DFT results

Calculations on Zr₅Sb₃Se in P6₃/mcm, No. 193 with DFT (r2SCAN) yield a cell volume per atom of 21.5 A^3/atom.
Calculations on Sr₄Pd₃Ge in Pmm2, No. 25 with DFT (r2SCAN) yield a cell volume per atom of 28.4 A^3/atom.
With r²SCAN+U, we obtain for CdGeO₃ ilmenite in R3̄, No. 148 a cell volume per atom of 11.3 A^3/atom. In experiments on CdGeO3 (C2/c), the volume is 13.41 Å³/atom (diffraction).
With r²SCAN+rVV10, we obtain for BaWO₄-II a cell volume per atom of 14.5 A^3/atom.